Calculated properties

With DFT (r2SCAN), we obtain for a (110)-oriented surface of orthorhombic PdNiGeSi (Pmm2) (slab thickness = 9.3 Å) a WF of 4.75 eV.

Calculations on a (010)-oriented surface of orthorhombic CuZnS2 (Pmc21) (slab thickness = 6.5 Å) with DFT (PBE) yield a WF of 5.76 eV.

Calculations on a (100)-oriented surface of orthorhombic NiSi (Pnma) (slab thickness = 7.8 Å) with DFT (PBE) yield a WF of 4.82 eV. Experiment gives NiSi (Pnma) a work function of 4.84 eV.

Calculations on a (100)-oriented surface of monoclinic NbReSi4 (C2/m) (slab thickness = 15.8 Å) with DFT (PBEsol) yield a WF of 5.02 eV.

With rev-vdW-DF2, we obtain for a sheet of SnCuS2 (P4mm) (1 layer) (remark: doubtful) a WF of 4.68 eV.

Calculations on a sheet of tetragonal FeTe (P4/nmm) (2 layers) with PBE+D3(BJ) yield a WF of 4.32 eV. In the lab, FeTe (P4/nmm) shows a work function of 4.43 eV (film, 10 layers, (001) face, UPS).

Calculations on a (110)-oriented surface of rock-salt ScS (slab thickness = 9.1 Å) with DFT (r2SCAN) yield a WF of 2.92 eV.

Calculations on a (110)-oriented surface of cubic TiNbRu2 (Fm-3m) (slab thickness = 8.7 Å) with DFT (r2SCAN) yield a WF of 4.52 eV.

Calculations on a (11-20)-oriented surface of rhombohedral ZnSiCS (R3m) (slab thickness = 4.9 Å) with PBE+D3(BJ) yield a WF of 4.50 eV.

With DFT (PBEsol), we obtain for a (001)-oriented surface of monoclinic Cu3Al2 (C2/m) (slab thickness = 12.9 Å) a WF of 4.03 eV.

With DFT (r2SCAN), we obtain for a (010)-oriented surface of triclinic Fe3Al2Si3 (P-1) (slab thickness = 11.8 Å) a WF of 4.79 eV.

Calculations on a (100)-oriented surface of tetragonal Sc2Ni2Sn (P4/mbm) (slab thickness = 7.0 Å) with DFT (r2SCAN) yield a WF of 3.48 eV.

With DFT (PBE), we obtain for a (010)-oriented surface of orthorhombic HfPtSi2 (Pmc21) (slab thickness = 13.6 Å) a WF of 3.41 eV.

Calculations on the (001) surface of B20 PtAl (P213) (7.4 Å film) with DFT (PBE) yield a WF of 4.54 eV.

Calculations on an isolated sheet of monoclinic SnSiS2Te2 (Pm) (thickness of 2 layers) with DFT (LDA) (remark: doubtful) yield a WF of 5.43 eV.

Calculations on a (10-10)-oriented surface of hexagonal Ta2ZrN3 (P-62m) (slab thickness = 4.6 Å) with optB88-vdW yield a WF of 5.15 eV.